LDA gives K₂SI₃Br₃ (Fmm2, #42) (biaxially strained by +0.8% in the (001) plane) a mean atomic volume of 30.5 Å³ per atom.

r2SCAN predicts that MgTaAu₆ (P4/mmm, #123) has a bulk modulus B0 of 144 GPa.

PET-OMat-S (machine-learned potential) predicts that Ca₂Pt₂Al (Immm, #71) (ε_[001] = -1.5%, uniaxial) has a mean atomic volume of 21.5 Å³ per atom.

PET-MAD-S 1.6 (machine-learned potential) predicts that MgHgS2 (P3m1) has a polycrystalline shear modulus in the Voigt-Reuss-Hill approximation of 16.18 GPa, a VRH-averaged elastic modulus E of 44.25 GPa, a c11 of 78.13 GPa, a c12 of 48.64 GPa, a c13 of 39.43 GPa and a c33 of 90.19 GPa.

r2SCAN predicts that CsHTe (P2₁/m, #11) (at a pressure of 0.5 GPa) has a mean atomic volume of 36.8 Å³ per atom.

In experiments on MnS (F-43m), the volume is 21.95 Å³/atom (diffraction). rev-vdW-DF2 predicts that wurtzite MnS (parallel spin alignment) has a mean atomic volume of 21.8 Å³ per atom.

PBEsol gives Cd₃Hg₃S₂Te₄ (P3m1, #156) a bulk modulus B0 of 45 GPa.

r2SCAN predicts that Hf₂SnGeO₈ (I4̄m2, #119) (+0.75% shear, axes [110] and [001]) has an average nearest-neighbor distance ⟨dNN⟩ of 1.883 Å, a min. Ge–1NN distance of 1.758 Å and a longest Ge–X distance (X = first-shell neighbor) of 1.761 Å.

r2SCAN gives Rb₂LaBiSe₄ (P2/m, #10) (at a pressure of 1 GPa) a mean atomic volume of 32.4 Å³ per atom.

PET-OMat-S (machine-learned potential) predicts that TiCo₂Al₂ (R3m, #160) has a lowest zone-center optical phonon frequency (negative if imaginary) of 67.81 cm⁻¹.

MACE-MPA-0 (machine-learned potential) gives KTlInTiCl₆ (R3, #146) (biaxially strained by +1% in the (112̄0) plane) a mean atomic volume of 31.3 Å³ per atom.

PBEsol predicts that ZnSiPAs (Cc, #9) has a bulk modulus B0 of 84 GPa.